When YBiV2O8 (#82) is calculated with PBEsol, the computed direct band gap is 2.445 eV. In the lab, Bi0.5Y0.5VO4 (alloy, I41/amd) shows a band gap of 2.7 eV (diffuse reflectance onset).

We ran PBE on Ca2ScNbO6 (P4/mmm) and found that its computed direct band gap is 1.440 eV.

When Sc3Ga2AlN6 (Cm) (at 4 GPa) is calculated with HSEsol, the computed direct band gap is 3.244 eV.

We ran r²SCAN on W2SSe3 (P-6m2) (-3% uniaxial strain along [11-20]) and found that its computed direct band gap is 1.308 eV.

We ran GW (G0W0@PBEsol) on SrCaPI (#25) (at a pressure of 1.5 GPa) and found that its computed direct band gap is 2.150 eV.

We ran HSE06@PBE on Ge2As2Te5 (#164) (at a pressure of 1 GPa) and found that its computed direct band gap is 0.468 eV.

We ran PBEsol on ordered ZnGa0.5Al1.5O4 (#8) (+3% [010] uniaxial strain) and found that its computed direct band gap is 2.206 eV.

We ran GW (G0W0@PBEsol) on HfGeO4 (P-4m2) (at 3 GPa) and found that its computed direct band gap is 2.627 eV.

We ran PBE on B3 AlP ((110) in-plane biaxial strain of -2%) and found that its computed direct band gap is 3.134 eV. Experiment gives unstrained AlP (F-43m) a smallest direct gap of 3.62 eV (experimental value from Madelung's handbook).

When ScBiSe2Te (#160) is calculated with r2SCAN+rVV10, the computed direct band gap is 1.042 eV.

When CaMgF2I2 (#166) (in the unit cell of CaCdF2I2) is calculated with HSE06@PBE, the computed direct band gap is 4.565 eV.

When TaVO5 (Pmc21) is calculated with PBE, the computed direct band gap is 1.904 eV.

When ordered Hf0.75Zr0.25O2 (#111) is calculated with r²SCAN, the computed direct band gap is 5.024 eV.

When rhombohedral YOF (R-3m) is calculated with HSE03, the computed direct band gap is 6.401 eV. In experiments on it, the band gap is 7.2 eV (powder).

We ran PBE on ZrTiO4 (I-4m2) (+1% biaxial strain in the (001) plane) and found that its computed direct band gap is 2.400 eV. As measured, unstrained ZrTiO4 (alloy, Pbcn) has a band gap of 3.65 eV (diffuse reflectance at room temperature).

When PbSiP2 (#160) is calculated with HSE06, the computed direct band gap is 1.660 eV.